* Tc5Al4Ge6 (I4): DFT-r2SCAN mass per unit volume 8.06 g cm⁻³, energy relative to the most stable decomposition products 42 meV/atom, crystal binding energy relative to isolated atoms 4.96 eV atom⁻¹, DOS at the Fermi level 0.32 per eV per atom
* Be2BPN4(110) surface (Pc): DFT-r2SCAN E_surf 2.09 J/m²
* Ti3Ga (I4/mmm): DFT-r2SCAN largest atom-resolved magnetic moment 0.57 Bohr magnetons, saturation magnetisation μ_0M_s 0.00 T, abs((N_↑ − N_↓)/(N_↑ + N_↓)) at EF 0.00 %
* CsTi24N27 (P-31m): DFT-r2SCAN net spin moment 0.00 μ_B/atom
* Cs3SiF7 (P4/mbm), face: (0 0 1): r2SCAN+rVV10 weighted surface energy of the Wulff shape 0.34 J/m², percentage area of the main crystallographic form in the equilibrium habit 40 %, particle flatness (Wulff model) 1, elongation of the Wulff shape 1.55, sphericity Ψ of the equilibrium particle shape 0.91, E_f of a 5 nm nanoparticle -3.338 eV atom⁻¹
* TiWN2 (P63/mmc): DFT-r2SCAN ΔHf -0.97 eV atom⁻¹
* kyanite (Al2SiO5): DFT-HSE06 volume per atom 9.2 A^3/atom [measured: volume 9.14 Å³/atom (diffraction)]
* Lu6Ta3C8 (P-31m): DFT-r2SCAN volume per atom 13.9 A^3/atom
* Pa2ZrN3 (P63/mmc): DFT-r2SCAN volume per atom 14.1 A^3/atom
* VW (Fd-3m): DFT-r2SCAN mass per unit volume 13.38 g cm⁻³, energy relative to the most stable decomposition products 1 meV/atom, crystal binding energy relative to isolated atoms 6.40 eV atom⁻¹, DOS at the Fermi level 0.96 per eV per atom
* AcNiIrInGa (P4/nmm), (001) surface: DFT-r2SCAN (remark: on the second side of (001), next to Ni) CH4 dissociation barrier starting from the gas-phase molecule at the r2SCAN level 0.30 eV, r2SCAN E_act for CH4_ads dissociation 0.48 eV, r2SCAN transition-state energy for CH4 dissociation 0.30 eV
* Hg2Zr12N11 (P-3m1): DFT-r2SCAN net spin moment 0.00 μ_B/atom
* Li2CdSnS4 (C2/m): HSE06+D3 volume per atom 22.2 A^3/atom [measured: Li2CdSnS4 (Pmn21): volume 22.48 Å³/atom (296 K, diffraction)]
* Sn6Sb4OTe(131) surface (Cm): DFT-r2SCAN ΔE_ads of undissociated H2O at the r²SCAN level -0.33 eV
* rock-salt lanthanum monosulphide (Fm-3m): DFT-r2SCAN mass per unit volume 5.56 g cm⁻³, crystal binding energy relative to isolated atoms 5.88 eV atom⁻¹, DOS at the Fermi level 0.586 per eV per atom [measured: density 5.75 g/cm³ (cubic), cohesive energy 281.16 kcal/mol]
* Sr-åkermanite (distrontium magnesium disilicate): DFT-r2SCAN volume per atom 13.8 A^3/atom [measured: volume 13.81 Å³/atom (293 K, diffraction)]